Compound  Space group  Theory  Mean atomic volume [Å³ per atom]  measured
Janus PtSeS  -  vdW-DF3-opt2  19  -
CsNbMoO6  Ima2  r2SCAN  16  -
U2Si  Cmcm  r2SCAN  20  -
GdTiO3Cl  C2/m, #12  r2SCAN  15  -
Sr2Ru3O10  C2/m, #12  r2SCAN  13  -
cotunnite lead fluoride  -  PBE  17  volume 16.01 Å³/atom (diffraction)
LaZnGa  P6_3/mmc, #194  r2SCAN  23  -
SiNF  Pca2_1, #29  r2SCAN+D4  11  -
CuCrO4  Cmcm  r2SCAN+U  12  -
CsKSr2Cl6  R3, #146  r2SCAN+rVV10  34  -
yttrium arsenide  F-43m, #216  HSE06  34  YAs (Fm-3m): volume 24.21 Å³/atom (diffraction)
VReB2  P2_1/c, #14  PBE  10  -
silver iodate  P2_13, #198  r2SCAN  16  AgIO3 (Pca21): volume 15.94 Å³/atom (diffraction)
NiCoMnO6  P312, #149  r2SCAN+U  11  -
(H2O2)(Cl2)2  C2, #5  r2SCAN+D4  18  -
Ti2VFeAs2  Immm  r2SCAN  15  -